{"formula": "YMo2Al4", "sg": "I4/mmm", "xc": "HSE06", "remark": "doubtful: it includes the strain energy of another functional's geometry", "formation energy [eV/atom]": -0.44}
{"formula": "NiCu3Ag2", "sg": "P-3m1, No. 164", "xc": "r2SCAN", "formation energy [eV/atom]": 0.17}
{"formula": "AgTi", "sg": "P-6m2, No. 187", "xc": "MACE-MPA-0 (machine-learned potential)", "formation energy [eV/atom]": 0.02, "observed": "AgTi (P4/nmm): formation enthalpy -3.199 kJ/mol (powder, direct synthesis calorimetry)"}
{"formula": "Y6CoO12", "sg": "R-3, No. 148", "xc": "HSE06", "formation energy [eV/atom]": -2.94}